- SrZn12 (space group I4/mmm, #139): r2SCAN unscreened plasma frequency 5.86 eV, RMS Fermi velocity 9.35 ×10⁵ m/s, electrical resistivity times electron MFP 14.4 ×10⁻¹⁶ Ω m², minimum plasma frequency 4.99 eV, maximum plasma energy ħω_p 7.29 eV, ρλ product along the best axis 10.3 ×10⁻¹⁶ Ω m²
- CoGeRuO6 (space group P-31c, #163): r2SCAN+U (remark: metallic, and in good metals electrons carry most of the heat) B/G ratio 1.97, longitudinal acoustic velocity 6.69 km s⁻¹, sound velocity vT (shear mode) 3.68 km s⁻¹, mean sound velocity vm 4.10 km s⁻¹, characteristic Debye temperature Θ 563 K, minimum lattice contribution to the thermal conductivity 1.7 W/m-K
- TaNbMnB4 (space group Imm2, #44): r2SCAN rigidity modulus 204 GPa, Young's modulus 486 GPa, ν 0.19, density ρ 9.08 g/cm³, bulk modulus (K) 265 GPa, universal anisotropy 0.12
- Sr3In2(PO4)4 (space group P2_1/c, #14): r2SCAN shortest P–O distance 1.52 Å, shortest In–O distance 2.11 Å, shortest Sr–O distance 2.46 Å
- Mg4AuIn3 (space group P4/mmm, #123): r2SCAN unscreened plasma frequency 8.31 eV, RMS Fermi velocity 12.5 ×10⁵ m/s, electrical resistivity times electron MFP 9.52 ×10⁻¹⁶ Ω m², minimum plasma frequency 7.55 eV, maximum plasma energy ħω_p 8.66 eV, ρλ product along the best axis 8.99 ×10⁻¹⁶ Ω m²
- C10H14MgN4O8 (space group P-1, #2): r2SCAN+rVV10 cell volume per atom 9.0 Å³/atom [lab value: volume = 9.69 Å³/atom (293 K, diffraction)]
- double perovskite Ba2EuNbO6 (space group Fm-3m, #225): r2SCAN average volume of barium atoms by Bader partitioning 23.6 Å3, average volume of europium atoms by Bader partitioning 14.2 Å3, average volume of niobium atoms by Bader partitioning 8.7 Å3, average volume of oxygen atoms by Bader partitioning 14.2 Å3
- Fe5O3F7 (space group C2, #5): r2SCAN+U m*_DOS (electrons) 20 m_e, effective conduction band density of states (300 K) 2.2e+21 cm^-3, energy difference from the first conduction band to the next with the same spin 0.01 eV, E_CBM(opposite spin) − E_CBM 0.26 eV, density-of-states mass md* for holes 12 m_e, NV (300 K) 9.9e+20 cm^-3
- CoNi2 (space group C2/m, #12): r2SCAN Js 1.20 T, spin polarisation at the Fermi level -67 %
- Li2CaCeS4 (space group P2/m): HSE06 calculated direct gap Eg^dir 2.34 eV, calculated band-gap energy (incl. SOC) 1.96 eV, calculated minimum vertical band gap in the presence of SOC 2.24 eV
- FePdCu (space group C2/m, #12): r2SCAN mean net atomic charge of Fe from Bader analysis 0.55 e, mean net atomic charge of Pd from Bader analysis -0.52 e, mean net atomic charge of Cu from Bader analysis -0.03 e
- CdNiF4 (space group Cmmm, #65): r2SCAN+U effective mass of electrons 0.49 m_e